Task: estimate the HSE result for lead selenide [I4/mmm] (pressurized to 2 GPa).
Answer: theoretical band gap 0.71 eV
In experiments on PbSe (cubic, Fm-3m) at ambient pressure, the band gap is 0.27 eV (300 K).

Task: estimate the DFT-LDA result for ordered Ge0.625Si0.375 [R3m] (under uniaxial strain of -1.2% in the [11-20] direction).
Answer: theoretical band gap 0.39 eV

Q: What does r²SCAN give for ordered MgSe0.5Te0.5 [I-42d]?
A: The theoretical band gap is 3.01 eV.

Task: estimate the HSE result for Rb3CdH5 (rubidium cadmium hydride) [I4/mcm] (+1.6% (001) biaxial strain).
Answer: theoretical band gap 4.17 eV

Task: estimate the HSE result for AuCu4In [P3m1].
Answer: theoretical band gap 0.00 eV

Task: estimate the r²SCAN result for LuHg [Pm-3m] (on the lattice of LiHg).
Answer: theoretical band gap 0.00 eV

Q: What does HSE06+D3(BJ) give for ZrS2 [R-3m] (+3% biaxial strain in the (0001) plane, other dimensions held)?
A: The theoretical band gap is 1.77 eV.
Experimentally, unstrained ZrS2 (C6, P-3m1) has a band gap of 1.68 eV (indirect).

Task: estimate the GW (G₀W₀@PBEsol) result for delta-gallium selenide (under uniaxial strain of +1% in the [11-20] direction).
Answer: theoretical band gap 1.73 eV
When GaSe (P63mc) is measured, the band gap is 2.3 eV (film, 3 layers, 77 K, scanning tunnelling spectroscopy).